Simulation summary

## HZO in P-4m2, No. 115, (001) in-plane biaxial strain of +1.5%
GGA-PBEsol results
cell length a: 3.623 Å
lattice constant c: 5.125 Å
theoretical density: 8.239 g/cm³
mean nearest-neighbor separation: 2.081 Å
minimum distance from Zr to its nearest neighbors: 2.086 Å
longest center-to-vertex distance in the Zr coordination polyhedron: 2.086 Å

## Al2Cu in P-3m1, +4.5% biaxial strain in the (11-20) plane, other dimensions held
PET-OMat-S (machine-learned potential) results
strain-induced change in total energy: 40.69 meV per atom
⟨σ∥⟩ (tension positive): 8.728 GPa

## anatase-type tin dioxide in I4₁/amd, No. 141
PET-OMat-S (machine-learned potential) results
atomic volume: 14.2 Å^3/atom
expt.: SnO2 (P42/mnm): volume = 11.97 Å³/atom (diffraction)

## lanthanum scandate in R-3c, No. 167, pressurized to 6 GPa
GW (G0W0@PBE) results
theoretical smallest valence-to-conduction band gap at the same k-point: 6.141 eV
expt.: LaScO3 (Pnma) at ambient pressure: band gap = 6.0 eV (onset of optical conductivity)

## SnGe in P3m1, No. 156
GGA-PBE results
E_form: 0.08 eV atom⁻¹

## TaIrV in Pnma, No. 62
PET-OMat-S (machine-learned potential) results
minimum optical phonon frequency ω_min at the Γ point (imaginary modes negative): 50.81 cm⁻¹

## CoFe in P-6m2, No. 187, (0001) in-plane biaxial strain of -1%
SevenNet-l3i5 (machine-learned potential) results
minimum optical phonon frequency ω_min at the Γ point (imaginary modes negative): 134.7 cm⁻¹

## Cr₂WMoN₄ in P3m1, No. 156
SevenNet-l3i5 (machine-learned potential) results
E_form: -0.44 eV atom⁻¹

## WCoSi in Amm2, No. 38, uniaxial strain ∥ [010]: -1.6%
PET-OMAD-S (machine-learned potential) results
strain-induced change in total energy: 3.523 meV per atom
uniaxial stress (tension positive): -5.956 GPa

## CaCO3 in Pnma, +1% biaxial strain in the (010) plane
PET-OMat-S (machine-learned potential) results
strain-induced change in total energy: 0.763 meV per atom
⟨σ∥⟩ (tension positive): 0.915 GPa

## ReMoO₆, two-dimensional crystal
GGA-PBE results
mean nearest-neighbor separation: 1.803 Å
height difference Δz between the highest and lowest atoms: 6.305 Å
cell length a: 3.748 Å
b-axis lattice constant: 3.771 Å
average nearest-neighbor distance at the 5-coordinate Re site: 1.860 Å

## strontium magnesium tungstate in I4/m, No. 87, uniaxial strain ∥ [001]: +0.5%
DFT-LDA results
atomic volume: 12.0 Å^3/atom

## BaCaF₂Cl₂ in P4mm, No. 99, uniaxial strain ∥ [001]: -0.8%
HSE06@PBE results
theoretical smallest valence-to-conduction band gap at the same k-point: 6.534 eV

## lithium tungstate in Fd-3m, No. 227
r²SCAN results
remark: doubtful: it includes the strain energy of another functional's geometry
E_form: -2.42 eV atom⁻¹
expt.: Li2WO4 (hexagonal, R-3): formation enthalpy = -1603.7 kJ/mol (298 K)

## CdZnSeTe in P3m1, No. 156, (0001)-plane biaxial strain: +1%, cell clamped out of plane
HSE results
theoretical smallest valence-to-conduction band gap at the same k-point: 0.476 eV

## hafnium titanate in P-4m2, No. 115
GW (G0W0@LDA) results
theoretical VBM–CBM gap: 3.95 eV
expt.: HfTiO4 (orthorhombic, Pbcn): optical gap = 3.42 eV (film, as deposited, indirect allowed transition, XPS Hf:Ti 0.48:0.52, optical absorption)

## CdZnO₂ in P3m1, No. 156
MACE-MPA-0 (machine-learned potential) results
atomic volume: 14.6 Å^3/atom

## HgCdTe₂ in P-4m2, No. 115
GGA-PBE results
modulus of rigidity (Hill average): 13.03 GPa
Hill-averaged Young's modulus: 34.71 GPa
single-crystal elastic constant C11: 55.58 GPa
single-crystal elastic constant C12: 18.69 GPa
single-crystal elastic constant C13: 29.34 GPa
single-crystal elastic constant C33: 44.88 GPa

## Ti₃Ta₃Ru₄Cu₂ in P-3m1, No. 164, (0001) in-plane biaxial strain of -1.2%
r²SCAN results
remark: doubtful: the average over energy may be far from the value at the Fermi level itself, and can even change the other way
electronic density of states near the Fermi level (within about 0.4 eV): 0.498 states/eV per atom

## GeSi4C5 in P3m1
GFN1-xTB (tight binding) results
harmonic mean of the directional hole effective masses: 0.878 m_0

## NiCo₂B in Pnma, No. 62, (001) in-plane biaxial strain of +1.5%
optB88-vdW results
electronic density of states near the Fermi level (within about 0.4 eV): 1.045 states/eV per atom
spin polarisation in the vicinity of the Fermi level: -50.18 %
maximum spin magnetic moment on a single atom: 1.091 Bohr magnetons

## lithium aluminum disulfide in R3m, No. 160
PBE+D3(BJ) results
E_form: -1.26 eV atom⁻¹

## double perovskite strontium magnesium molybdate in I4/m, No. 87
HSE06@PBE results
theoretical smallest valence-to-conduction band gap at the same k-point: 4.000 eV
expt.: band gap = 2.7 eV (powder, diffuse reflectance)

## lanthanum lutetium oxide in P3m1, No. 156, uniaxial strain ∥ [0001]: +2%
GGA-PBEsol results
atomic volume: 14.4 Å^3/atom